According to DFT (PBEsol), a sheet of CdHgBr4 has a formation energy of -0.78 eV/atom. According to DFT (PBE), cubic NbHfSrBaO$_6$ (F$\bar{4}$3m, no. 216) has a volume of 14.1 Å3/atom. At the DFT (PBE) level, trigonal AlCo$_3$ (P$\bar{3}$m1, no. 164) (-2% uniaxial strain parallel to [11$\bar{2}$0]) shows a volume of 11.4 Å3/atom. According to DFT (r2SCAN), AgAsSe2 (R-3m) (at 2 GPa) has a volume of 20.9 Å3/atom. In experiments on AgAsSe2 (R-3m) at ambient pressure, the volume is 22.54 Å³/atom (diffraction). According to DFT (r2SCAN), rhombohedral BSbGaAl$_2$As$_5$ (R3m, no. 160) has a volume of 22.8 Å3/atom. According to DFT (PBE), orthorhombic Sr$_2$OCl$_2$ (Cmmm, no. 65) (remark: doubtful) has a direction-averaged hole mass m$_h$ (harmonic mean) of 2.210 m₀. At the PET-OMat-S (machine-learned potential) level, tetragonal Ga$_7$As$_6$Sb (I$\bar{4}$m2, no. 119) (+1.6% biaxial strain parallel to (001), zero out-of-plane strain) shows a strain energy of 4.942 meV/atom and an average in-plane stress (tensile positive) of 1.936 GPa. At the DFT (PBE) level, TaNbN2 (P-6) shows a mean density of states in a window of roughly ±0.4 eV centred on E$_F$ of 0.125 states/eV per atom.